DFT results

At the PBE+D3(BJ) level, CdO [Fm-3m] (-1.5% biaxial strain in the (111) plane) shows an average volume per atom of 13.2 Å^3/atom. Experimentally, unstrained CdO (Fm-3m) has a volume of 12.94 Å³/atom (diffraction). According to PBEsol, SnGe [F-43m] (under biaxial strain of +0.8% in the (001) plane) has a bulk modulus B0 of 51 GPa. According to RPBE, rock-salt titanium mononitride [Fm-3m] ([111] axis strained uniaxially by -1%) has an average volume per atom of 9.8 Å^3/atom. Experiment gives unstrained TiN (Fm-3m) a volume of 9.49 Å³/atom (diffraction). According to revPBE, NbTa [Pm-3m] has a bulk modulus B0 of 184 GPa. According to PET-OMat-S (machine-learned potential), calcite calcium carbonate has an average volume per atom of 12.7 Å^3/atom. Experimentally, CaCO3 (R-3c) has a volume of 12.26 Å³/atom (diffraction). According to PBEsol, rhombohedral lanthanum aluminum oxide (6 GPa) (remark: doubtful: the differences between the cells may be largely numerical noise or rounding) has a second-order elastic constant C11 of 270.9 GPa, a second-order elastic constant C12 of 268.4 GPa and a second-order elastic constant C44 of 90.12 GPa. In experiments on LaAlO3 (R-3c) at ambient pressure, the C11 is 337 GPa (Brillouin scattering and ultrasound), the C12 is 151 GPa (Brillouin scattering and ultrasound) and the C44 is 121 GPa (Brillouin scattering and ultrasound). At the HSE06@PBE level, Sr2AsBr [R-3m] shows a calculated band gap of 2.09 eV. According to PBEsol, Ga3P2As [P3m1] has an a of 3.897 Å, a cell parameter along the c axis of 9.551 Å, a mass density of 4.575 g/cm^3 and a mean distance to the closest neighbouring atom of 2.368 Å. At the PBEsol level, hexagonal rhenium diboride shows a product of resistivity and electron mean free path along the c direction of 6.178 10⁻¹⁶ Ω m². According to rev-vdW-DF2, Cu2O [Pn-3m] (-1.5% biaxial strain in the (001) plane, other dimensions held) has a calculated direct gap Eg,dir of 0.496 eV. When unstrained Cu2O (Pn-3m) is measured, the band gap is 2.0 eV (bulk). According to PET-OMAD-S (machine-learned potential), gallium [Cmce] has an average volume per atom of 19.1 Å^3/atom. In the lab, it shows a volume of 19.47 Å³/atom (diffraction). At the r²SCAN level, A15 trivanadium silicide shows an electronic DOS in a window of about ±0.2 eV centered on the Fermi energy of 1.407 states/eV per atom.